First-principles data

Formula	Space group	Case	Method	Remark	Result	experiment
InN	-	(10-10) plane strained biaxially by -3%	AM05	-	average volume per atom 15 Å3/atom	unstrained InN (P63mc): volume 15.39 Å³/atom (diffraction)
PdTeSe	C2/m	-	RPBE	-	average DOS within approximately ±0.2 eV of the Fermi level 0.459 states/eV per atom	-
SrCa₂Fe₂O₅	Immm	-	r2SCAN	-	magnetization M 0.0 μB per atom	-
KLaMg₂O₄	P4/mmm	(001) plane strained biaxially by -3%	PET-OMat-S (machine-learned potential)	-	strain energy 26.82 meV/atom; mean in-plane stress σ_∥ (positive = tensile) -10.01 GPa	-
PbHgSe2	P3m1	-	HSE06@PBE	-	theoretical smallest direct gap 1.290 eV	-
YSc₂N₃	I4/mmm	(001) plane strained biaxially by +1.6%	LAK	-	strain energy 7.446 meV/atom; mean in-plane stress σ_∥ (positive = tensile) 5.815 GPa	-
aphthitalite (K₁.₅Na₀.₅SO₄)	-	(10-10) plane strained biaxially by +2.4%	PBEsol	-	average volume per atom 15 Å3/atom	unstrained K1.5Na0.5SO4 (P-3m1): volume 14.59 Å³/atom (diffraction)
ordered TiSi₀.₇₅Ge₀.₂₅	P2/m	(100) plane strained biaxially by +1%	r2SCAN	-	a-axis length 4.274 angstrom; b-axis length 3.678 angstrom; c-axis length 7.650 angstrom; D_calc 4.819 g cm⁻³; average distance from each atom to its closest neighbor 2.640 angstrom; shortest Si–neighbor distance in the first coordination shell 2.617 angstrom	-
In2PAs	Pmn21	-	LDA	without LO-TO splitting	highest optical phonon frequency at Γ 323 cm^-1	-
CrSBr	-	2D sheet, uniaxial strain of -2.4% in the sheet plane, transverse to the shortest primitive vector	r2SCAN	-	ionisation energy 6.5 eV	-
4H-SiC	-	(0001) plane strained biaxially by -1.5%	HSE06@PBE	-	theoretical smallest direct gap 4.359 eV	unstrained SiC (3C, F-43m): smallest direct gap 6.0 eV (298 K)
Cs₂CuAlCl₆	P4/mmm	-	PET-OMAD-S (machine-learned potential)	-	average volume per atom 25 Å3/atom	-